Computed values

Q: What does r²SCAN give for Fe13Pt3 [Pm-3m, no. 221]?
A: The cell volume per atom is 12.7 Å³ per atom.

As measured, CuTi2S4 (Fd-3m) has a volume of 17.89 Å³/atom (293 K, diffraction).
Task: estimate the r2SCAN+rVV10 result for cubic CuTi2S4.
Answer: cell volume per atom 17.6 Å³ per atom

Q: What does r²SCAN give for Ba5Sb4 [Cmce, no. 64]?
A: The cell volume per atom is 41.6 Å³ per atom.

Task: estimate the r²SCAN result for Al2CS [R-3m, no. 166].
Answer: cell volume per atom 15.9 Å³ per atom

Task: estimate the r²SCAN result for Ba4SrO5 [I4/m, no. 87].
Answer: cell volume per atom 20.5 Å³ per atom

Q: What does r²SCAN give for YPd2Al [P63/mmc]?
A: The cell volume per atom is 18.7 Å³ per atom.

Q: What does r²SCAN give for Ti3SnC [Pm-3m, no. 221]?
A: The cell volume per atom is 15.2 Å³ per atom.

Task: estimate the r²SCAN result for Er2FeCo2 [Immm].
Answer: cell volume per atom 17.3 Å³ per atom

Task: estimate the r²SCAN result for HoFe6Al6 [Immm].
Answer: cell volume per atom 14.1 Å³ per atom

Task: estimate the r2SCANh result for Ba2Sc2O5 [Pbam].
Answer: cell volume per atom 15.6 Å³ per atom

Experimentally, SrAu2In2 (Pnma) has a volume of 24.10 Å³/atom (273 K, diffraction).
Task: estimate the r²SCAN result for SrAu2In2 [Pnma, no. 62].
Answer: cell volume per atom 24.8 Å³ per atom

Q: What does r2SCAN+rVV10 give for CdZnTeS [R3m, no. 160]?
A: The cell volume per atom is 26.5 Å³ per atom.

Task: estimate the r²SCAN result for Fe2CuSn2 [Pmma].
Answer: cell volume per atom 16.4 Å³ per atom

Q: What does r2SCAN+U give for Rb3MnO3 [P21/c, no. 14]?
A: The cell volume per atom is 20.3 Å³ per atom.

Task: estimate the r2SCAN+rVV10 result for ScAs3Te6 [P21/m].
Answer: cell volume per atom 28.9 Å³ per atom

Q: What does r²SCAN give for Hf4C2O [C2/m, no. 12]?
A: The cell volume per atom is 13.9 Å³ per atom.

Task: estimate the r²SCAN result for DyZn [Cmcm, no. 63] (ISPIN = 1).
Answer: cell volume per atom 23.0 Å³ per atom

In experiments on Sb2TeSe2 (R3m), the volume is 28.79 Å³/atom (diffraction).
Task: estimate the r2SCAN+rVV10 result for Sb2TeSe2 [R-3m].
Answer: cell volume per atom 28.9 Å³ per atom

Q: What does r2SCAN+U give for Li2WTcO6 [R3, no. 146]?
A: The cell volume per atom is 10.1 Å³ per atom.

Q: What does r²SCAN give for La11V12O36 [P1, no. 1]?
A: The cell volume per atom is 12.0 Å³ per atom.

Experiment gives Li2GeO3 (Cmc21) a volume of 10.66 Å³/atom (diffraction).
Task: estimate the r²SCAN result for lithium metagermanate (Li2GeO3) [Cmc21, no. 36].
Answer: cell volume per atom 10.6 Å³ per atom

Task: estimate the r²SCAN result for BaVN2 [Cmce, no. 64].
Answer: cell volume per atom 16.5 Å³ per atom

Q: What does r2SCAN+U give for A-site-ordered perovskite SrCu3Sn4O12?
A: The cell volume per atom is 11.4 Å³ per atom.

Task: estimate the r²SCAN result for Na3BeAlSi2O8 [P21212].
Answer: cell volume per atom 11.9 Å³ per atom

Task: estimate the HSE06 result for MgTi2(PO4)3 [R-3c, no. 167].
Answer: cell volume per atom 12.1 Å³ per atom

Task: estimate the HSE06 result for Mg2HgTe3 [Cc, no. 9].
Answer: cell volume per atom 34.3 Å³ per atom

Q: What does r²SCAN give for BaMgH4 [Cmcm, no. 63]?
A: The cell volume per atom is 13.5 Å³ per atom.

Task: estimate the r2SCAN+rVV10 result for NaCd2InTe4 [I-42m, no. 121].
Answer: cell volume per atom 36.0 Å³ per atom

Q: What does r²SCAN give for Sr3SnI2 [Immm, no. 71]?
A: The cell volume per atom is 40.9 Å³ per atom.

Q: What does r2SCAN+rVV10 give for Hg2SnSiAs4 [I-4, no. 82]?
A: The cell volume per atom is 25.9 Å³ per atom.

Task: estimate the r2SCANh result for Ti2VO4 [Fdd2, no. 43].
Answer: cell volume per atom 10.4 Å³ per atom

When CoCr2O4 (Fd-3m) is measured, the volume is 10.34 Å³/atom (diffraction).
Task: estimate the r2SCAN+U result for spinel cobalt(II) chromite [Fd-3m, no. 227].
Answer: cell volume per atom 10.4 Å³ per atom